Calculations on Cs3Rb2AuSb2 (#166) with DFT (PBEsol) (remark: without LO-TO splitting) yield a top zone-centre optical mode of 165 cm-1. With r2SCAN meta-GGA, we obtain for W2GaC (#160) (under biaxial strain of +2.4% in the (0001) plane) (remark: without LO-TO splitting) a top zone-centre optical mode of 629 cm-1. With DFT (PBEsol), we obtain for CdZn2SSe2 (#119) (remark: without LO-TO splitting) a top zone-centre optical mode of 284 cm-1. With r2SCAN meta-GGA, we obtain for L12 Ni3Ge (Pm-3m) (-0.8% uniaxial strain along [111]) (remark: without LO-TO splitting) a top zone-centre optical mode of 301 cm-1. With DFT (PBEsol), we obtain for NaAgAlF6 (C2) (remark: without LO-TO splitting) a top zone-centre optical mode of 598 cm-1. Calculations on InAlO3 (R-3) with PET-OMat-S (machine-learned potential) (remark: without LO-TO splitting) yield a top zone-centre optical mode of 650 cm-1. With r2SCAN meta-GGA, we obtain for smithsonite (ZnCO3) (#167) (pressure: 1.5 GPa) (remark: without LO-TO splitting) a top zone-centre optical mode of 1424 cm-1. Experiment gives ZnCO3 (R-3c) at ambient pressure a highest zone-centre phonon of 1408 cm⁻¹ (powder, Raman). With DFT (PBEsol), we obtain for ordered GaP0.75Sb0.25 (#38) (constrained to the In4P3Sb lattice) (remark: without LO-TO splitting) a top zone-centre optical mode of 271 cm-1. Calculations on chalcopyrite ZnSnN2 (under biaxial strain of +1% in the (001) plane) with AM05 (remark: without LO-TO splitting) yield a top zone-centre optical mode of 619 cm-1. With r2SCAN meta-GGA, we obtain for Cu2SnTe3 (#44) (pressure: 4.5 GPa) (remark: without LO-TO splitting) a top zone-centre optical mode of 207 cm-1. With rVV10, we obtain for HfSnSe4 (P2/m) (remark: without LO-TO splitting) a top zone-centre optical mode of 211 cm-1. With rigid-ion Morse (force field), we obtain for MgZr2O5 (#63) (remark: without LO-TO splitting) a top zone-centre optical mode of 898 cm-1. With DFT (PBEsol), we obtain for Cd3PbS3Te (#156) (remark: without LO-TO splitting) a top zone-centre optical mode of 288 cm-1. With r2SCAN meta-GGA, we obtain for AuMgBi (#12) (constrained to the AgMgBi lattice) (remark: without LO-TO splitting) a top zone-centre optical mode of 236 cm-1. With DFT (PBEsol), we obtain for MgCd5S6 (#156) (remark: without LO-TO splitting) a top zone-centre optical mode of 362 cm-1. With PET-OMat-S (machine-learned potential), we obtain for Y2RuFeZn (#44) (remark: without LO-TO splitting) a top zone-centre optical mode of 219 cm-1.